Calculations on Li2Sn2Te3 (P-3m1, no. 164) with DFT (r2SCAN) yield a formation enthalpy of -0.59 eV atom⁻¹.
With hybrid DFT (HSE06), we obtain for LiCuSi2B12 (Cc, no. 9) a theoretical E_gap of 2.17 eV.
With hybrid DFT (HSE06), we obtain for ordered BeSe0.75S0.25 (P3m1, no. 156) a magnetic moment of 0.00 μB per atom.
Calculations on ordered Cs0.5Na0.5Sr3Nb8O16 (Pm, no. 6) with DFT (r2SCAN) yield a formation enthalpy of -2.80 eV atom⁻¹.
Calculations on SiPCl (R3m, no. 160) with r2SCAN+rVV10 yield a magnetic moment of 0.00 μB per atom.
Calculations on MnTa3O6 (Immm) with DFT (r2SCAN) yield a density ρ of 9.89 g/cm^3, a cohesive energy per atom of 7.00 eV atom⁻¹ and a total density of states (TDOS) at E_F of 0.205 per eV per atom.
Calculations on YSc2Rh (Pnma, no. 62) with DFT (r2SCAN) yield a modulus of elasticity in shear of 19 GPa and a Young's modulus E of 51 GPa.
With DFT (r2SCAN), we obtain for the (10-10) facet of C14 W2Co3Si a work function Φ of 4.90 eV.
With HSEsol, we obtain for reidite (ZrSiO4) a mean atomic volume of 9.6 Å3/atom. Measurements on it find a volume of 10.09 Å³/atom (diffraction).
With hybrid DFT (HSE06), we obtain for LiRaBiTe3 (Cmcm, no. 63) a theoretical lowest direct bandgap of 1.73 eV and a theoretical band gap including spin-orbit coupling of 0.69 eV.
Calculations on Co2NiSn3 (Cmmm, no. 65) with DFT (r2SCAN) yield a density ρ of 8.65 g/cm^3, a signed distance to the hull of all other phases (positive above) of 38 meV atom⁻¹, a cohesive energy per atom of 3.98 eV atom⁻¹ and a total density of states (TDOS) at E_F of 0.31 per eV per atom.
With DFT (r2SCAN), we obtain for Fe2Co2NiAl5 (R-3m, no. 166) a mean atomic volume of 11.3 Å3/atom.
With r2SCAN+rVV10, we obtain for SrCaGe (Pnma, no. 62) a magnetic moment of 0.00 μB per atom.
With DFT (r2SCAN), we obtain for interstitial He in Y2TeO6 (P212121) a He–host binding energy for a single guest atom of -0.73 eV, a volume occupied by a single inserted He atom of 2.6 Å³ and a change in total cell magnetisation on addition of one helium atom of 0.00 Bohr magnetons.
With a fit to the RPA's screening (on r2SCAN's bands), we obtain for layered α-LiAlO2 a screening wave vector of 1.48 Å⁻¹.
Calculations on the (001) surface of Ba2Th5S7 (I4/mmm) with r2SCAN+rVV10 yield a work function Φ of 2.56 eV.